DFT results

[optB86b-vdW] ε-Cu3Sn (Cmcm): volume = 14.3 Å³ per atom [experiment: volume = 14.27 Å³/atom (293 K, diffraction)]
[vdW-DF2] C15 ZrCr2 (Fd-3m): bulk modulus B0 = 165 GPa [experiment: bulk modulus = 162 GPa (C15)]
[PBE0] rock-salt europium monoselenide (remark: without LO-TO splitting): maximum zone-center phonon frequency (no LO-TO splitting) = 120 cm⁻¹ [experiment: zone-centre TO phonon = 130 cm⁻¹ (cubic, 4.2 K, Raman scattering)]
[revPBE] BaZnF4 (Cmc21): effective isotropic shear modulus μ = 19.8 GPa, tensile modulus (isotropic) = 52.4 GPa, Poisson's ratio (polycrystalline average) = 0.326, C11 = 103 GPa, C12 = 35.3 GPa, C13 = 52.8 GPa
[LDA] alpha-CsCl (Pm-3m): C33 = 44.4 GPa, C44 = 13.8 GPa, C66 = 13.8 GPa [experiment: C44 = 8.07 GPa (cubic, single crystal, 298 K)]
[SCAN] C15 ZrV2 (Fd-3m): magnetization M = 0.28 μ_B/atom
[LAK] diaspore (aluminum oxide hydroxide): effective isotropic shear modulus μ = 119 GPa, tensile modulus (isotropic) = 283 GPa, Poisson's ratio (polycrystalline average) = 0.192, C11 = 333 GPa, C12 = 97.9 GPa, C13 = 70.3 GPa [experiment: shear modulus = 117.2 GPa (by Brillouin spectroscopy, on a single crystal)]
[PBE+D3] Cs2Cd3Te4 (Ibam): heat of formation = -0.68 eV per atom
[r²SCAN+D4] uranium diarsenide (P4/nmm): heat of formation = -0.89 eV per atom [experiment: formation enthalpy = -251 kJ/mol (298 K)]
[revTPSS] NaOsO3 (Pnma): heat of formation = -1.19 eV per atom
[r²SCAN+U+rVV10] CdCl2-type nickel dichloride: volume = 19.9 Å³ per atom [experiment: volume = 20.31 Å³/atom (diffraction)]
[PBE] InAlP2 (I-42d): heat of formation = -0.44 eV per atom
[r²SCAN] trichromium dicarbide (Pnma): effective isotropic shear modulus μ = 166 GPa, tensile modulus (isotropic) = 402 GPa, Poisson's ratio (polycrystalline average) = 0.213, C11 = 343 GPa, C12 = 144 GPa, C13 = 144 GPa [experiment: shear modulus = 182 GPa (polycrystal, ultrasonic interferometry), Young's modulus = 370 GPa (orthorhombic), Poisson's ratio = 0.28]
[PBE] pyrite-type manganese ditelluride (Pa-3): length of lattice vector a = 6.619 angstrom [experiment: a = 6.954 Å (pyrite)]
[optB88-vdW] huntite-type gadolinium ferroborate: local spin moment on Gd = 6.82 μB, local spin moment on Fe = 3.77 μB
[PBE0] MnP-type iridium monosilicide (Pnma): length of lattice vector a = 5.567 angstrom, b-axis length = 3.127 angstrom, unit-cell parameter c = 6.373 angstrom [experiment: a = 5.558, b = 3.211, c = 6.273 Å (diffraction, on the paper's own axes)]
[PBE] α-titanium: volume = 17.4 Å³ per atom [experiment: volume = 17.66 Å³/atom (diffraction)]
[HSE06] Tl4PbTe3 (I4/mcm): computed energy band gap = 0.40 eV [experiment: band gap = 0.19 eV (tetragonal, single crystal, ellipsometry / UV-vis diffuse reflectance)]
[r²SCAN0] Ag2Mo2O7 (P-1): computed energy band gap = 4.37 eV [experiment: band gap = 2.63 eV (diffuse reflectance)]
[optB88-vdW] iron(III) oxychloride (Pmmn): computed direct band gap = 0.37 eV
[optB88-vdW, under hydrostatic pressure] hübnerite (manganese tungsten oxide): bulk modulus B0 = 129 GPa [experiment: bulk modulus = 131 GPa (single crystal, high-pressure single-crystal diffraction of Macavei and Schulz)]
[SCAN] Sn4As3 (R-3m): volume = 25.1 Å³ per atom [experiment: volume = 24.76 Å³/atom (diffraction)]
[HSE06] Mg3(BO3)2 (Pnnm): total (electronic + ionic) dielectric constant = 7.3 [experiment: static permittivity = 7.2 (ceramic, at 16 GHz)]
[r²SCAN+D3] barite-type lead sulphate: computed energy band gap = 4.74 eV
[r²SCAN] Mo2S3 (P21/m): magnetization M = 0.03 μ_B/atom
[vdW-DF2] chalcostibite copper antimony disulphide: volume = 24.3 Å³ per atom [experiment: volume = 20.69 Å³/atom (diffraction)]
[PBEsol] Li2SO4·H2O (P21): high-frequency dielectric constant = 2.29
[OFR2] stannic fluoride (I4/mmm): volume = 13.1 Å³ per atom [experiment: volume = 13.01 Å³/atom (diffraction)]
[vdW-DF3-opt2] euclase (BeAlSiO4(OH)): effective isotropic shear modulus μ = 93.7 GPa, tensile modulus (isotropic) = 232 GPa, Poisson's ratio (polycrystalline average) = 0.238, C11 = 277 GPa, C12 = 83.5 GPa, C13 = 98.9 GPa
[revPBE+D3] RbBi2 (Fd-3m): vL = 2.45 km s⁻¹, transverse speed of sound = 1.20 km s⁻¹, Debye temperature = 122 K [experiment: Debye temperature = 127 K (single crystal, calorimetric, low-temperature specific heat)]
[RPBE] niobium triselenide (P21/m) (remark: it relaxed far from the starting structure): magnetization M = 0.00 μ_B/atom
[PBE+D3] tetragonal TlInSe2 (I4/mcm): C33 = 77.1 GPa, C44 = 13.3 GPa, C66 = 12.3 GPa [experiment: C33 = 83.54 GPa (single crystal, ultrasonic pulse-echo overlap), C44 = 11.88 GPa (single crystal, ultrasonic pulse-echo overlap), C66 = 11.24 GPa (single crystal, ultrasonic pulse-echo overlap)]